First-principles data

Within PBEsol, ScAgZnAl (space group F-43m) (remark: without LO-TO splitting) is found to have an ω_max(Γ) of 241 cm⁻¹.
B2 CoFe (space group Pm3̄m) (+2.4% (110) biaxial strain) was studied in HISS (remark: without LO-TO splitting), where its ω_max(Γ) equals 289 cm⁻¹.
2H-tungsten(IV) selenide (shear strain of +4.5% between the [11̄00] and [112̄0] directions) was studied in GFN1-xTB (tight binding) (remark: without LO-TO splitting), where its ω_max(Γ) equals 311 cm⁻¹. When unstrained WSe2 (P63/mmc) is measured, the highest zone-centre phonon is 310 cm⁻¹ (resonant Raman scattering).
rhombohedral Al4C3 (space group R-3m) was studied in HSE06 (remark: without LO-TO splitting), where its ω_max(Γ) equals 890 cm⁻¹. In the lab, it shows a highest zone-centre phonon of 864.4 cm⁻¹ (powder, Raman).
Within PET-OMat-S (machine-learned potential), OsGaTl (space group I4mm) (remark: without LO-TO splitting) is found to have an ω_max(Γ) of 206 cm⁻¹.
WNbMo6 (space group Amm2) was studied in PET-OMAD-S (machine-learned potential) (remark: without LO-TO splitting), where its ω_max(Γ) equals 262 cm⁻¹.
Within SevenNet-l3i5 (machine-learned potential), Y3GaO6 (space group Cmc21) (at 8 GPa) (remark: without LO-TO splitting) is found to have an ω_max(Γ) of 662 cm⁻¹.
Within r2SCAN, Sr₂CaSnTe₂Se₂ (space group P2/m) (shear strain of +3.6% between the [001] and [010] directions) (remark: without LO-TO splitting) is found to have an ω_max(Γ) of 215 cm⁻¹.
Ba₅In (space group P4/mmm) (-2.4% (100) biaxial strain) was studied in HSE12 (remark: without LO-TO splitting), where its ω_max(Γ) equals 84 cm⁻¹.
BaMgO₂ (space group P3₁21) was studied in r2SCAN (remark: without LO-TO splitting), where its ω_max(Γ) equals 637 cm⁻¹.
Within rVV10, SnSc₄Te₇ (space group P3̄m1) (remark: without LO-TO splitting) is found to have an ω_max(Γ) of 232 cm⁻¹.
Within PBEsol, Mn₃Co₄Ge (space group I4/mmm) (remark: without LO-TO splitting) is found to have an ω_max(Γ) of 306 cm⁻¹.
B₂NP (space group P3m1) was studied in GFN1-xTB (tight binding) (remark: without LO-TO splitting), where its ω_max(Γ) equals 938 cm⁻¹.
Within HISS, PdAu₂InSb (space group P3m1) (remark: doubtful: it relaxed to a cell whose proportions differ from the given one's by over 8%; without LO-TO splitting) is found to have an ω_max(Γ) of 149 cm⁻¹.
Within r2SCAN, RuCuAl4 (space group P4/mcc) (remark: doubtful; without LO-TO splitting) is found to have an ω_max(Γ) of 412 cm⁻¹.
AlB2-type VB2 (space group P6/mmm) (+3% shear strain between [0001] and [1-100]) was studied in PBEsol (remark: without LO-TO splitting), where its ω_max(Γ) equals 946 cm⁻¹.